SevenNet-l3i5+D3(BJ) (machine-learned potential) gives AlGaAs<sub>2</sub> (space group P3m1) a V/N of 22.9 Å³/atom.
MACE-MPA-0 (machine-learned potential) predicts that CsCrAs<sub>2</sub>Te<sub>7</sub> (space group C2) has a V/N of 40.7 Å³/atom.
PBE+D3(BJ) gives Hf<sub>2</sub>P<sub>3</sub>I<sub>3</sub> (space group Pm) a V/N of 25.2 Å³/atom.
In experiments on Y3TaO7 (C2221), the volume is 13.17 Å³/atom (diffraction). DFT (PBEsol) predicts that Y<sub>3</sub>TaO<sub>7</sub> (space group Cmcm) has a V/N of 12.9 Å³/atom.
Experimentally, CoSi2 (Fm-3m) has a volume of 12.87 Å³/atom (diffraction). r2SCAN meta-GGA predicts that CaF2-type cobalt disilicide has a V/N of 12.5 Å³/atom.
MACE-MPA-0 (machine-learned potential) predicts that NiCu<sub>5</sub> (space group Cmmm) has a V/N of 11.8 Å³/atom.
DFT (PBE) predicts that InGa4As5 (space group R3m) has a V/N of 24.9 Å³/atom.
DFT (PBEsol) predicts that Ru<sub>3</sub>TiAl<sub>2</sub> (space group P-3m1) has a V/N of 13.5 Å³/atom.
MACE-MPA-0 (machine-learned potential) predicts that Li2TaNbO6 (space group C2) has a V/N of 12.6 Å³/atom.
PBE+D3 predicts that CaCdCl4 (space group C2/m) has a V/N of 26.3 Å³/atom.
SevenNet-l3i5 (machine-learned potential) predicts that zinc blende aluminium phosphide (space group F-43m) has a V/N of 20.8 Å³/atom.
PBE+D3(BJ) gives As<sub>4</sub>SeS<sub>5</sub> (space group Cm) a V/N of 20.9 Å³/atom.
PET-MAD-S 1.6 (machine-learned potential) predicts that Hf4ZrC5 (space group C2/m) has a V/N of 12.6 Å³/atom.
DFT (PBEsol) predicts that Pb<sub>3</sub>Si<sub>3</sub>N<sub>8</sub> (space group C2) has a V/N of 12.9 Å³/atom.
GFN1-xTB (tight binding) predicts that W<sub>2</sub>SnMoS<sub>8</sub> (space group Pmm2) has a V/N of 17.6 Å³/atom.
SevenNet-l3i5 (machine-learned potential) predicts that HfMoN2 (space group P-6m2) has a V/N of 11.0 Å³/atom.
When Ag (Fm-3m) is measured, the volume is 16.87 Å³/atom (diffraction). DFT (PBE) gives Ag (space group Fm-3m) a V/N of 17.8 Å³/atom.
In experiments on Nb (Im-3m), the volume is 18.56 Å³/atom (diffraction). DFT (PBEsol) gives Nb (niobium metal) a V/N of 17.5 Å³/atom.
PET-MAD-S 1.6 (machine-learned potential) gives Nb<sub>2</sub>WMo<sub>2</sub> (space group C2/m) a V/N of 16.7 Å³/atom.
MACE-MPA-0 (machine-learned potential) predicts that Zn4SiGe3N8 (space group P1) has a V/N of 11.5 Å³/atom.
Experimentally, InGaO3 (P63/mmc) has a volume of 11.42 Å³/atom (diffraction). PET-OMat-S (machine-learned potential) predicts that monoclinic InGaO<sub>3</sub> (space group C2/m) has a V/N of 12.9 Å³/atom.
DFT (PBEsol) gives Al8As7P (space group P3m1) a V/N of 22.6 Å³/atom.
SevenNet-0 (machine-learned potential) predicts that AlGa<sub>3</sub>O<sub>6</sub> (space group R3) has a V/N of 9.7 Å³/atom.
PET-OMat-S (machine-learned potential) gives Pb<sub>5</sub>S<sub>4</sub>Se (space group C2/m) a V/N of 27.6 Å³/atom.
PET-OMAD-S (machine-learned potential) gives Hf4CN3 (space group Cmmm) a V/N of 11.6 Å³/atom.
DFT (PBEsol) predicts that Ga<sub>4</sub>Al<sub>2</sub>As<sub>3</sub>P<sub>3</sub> (space group P1) has a V/N of 21.4 Å³/atom.
DFT (PBEsol) gives In<sub>2</sub>GaAl<sub>2</sub>N<sub>5</sub> (space group Imm2) a V/N of 12.4 Å³/atom.
When PbSe (Fm-3m) is measured, the volume is 28.67 Å³/atom (298 K, diffraction). DFT (PBE) gives rock salt lead(II) selenide (space group Fm-3m) a V/N of 30.1 Å³/atom.
Experiment gives PbTiO3 (P4mm) a volume of 12.66 Å³/atom (90 K, diffraction). DFT (PBE) gives PbTiO<sub>3</sub> (lead titanium oxide) (space group I4/mcm) a V/N of 12.5 Å³/atom.
bond-order (force field) predicts that Cd2SeTe (space group P3m1) has a V/N of 30.7 Å³/atom.
SevenNet-l3i5 (machine-learned potential) predicts that AlGaO<sub>3</sub> (space group R3c) has a V/N of 9.4 Å³/atom.
PET-OMat-S (machine-learned potential) predicts that ScMnNi<sub>2</sub>P<sub>2</sub> (space group Pmc2<sub>1</sub>) has a V/N of 12.9 Å³/atom.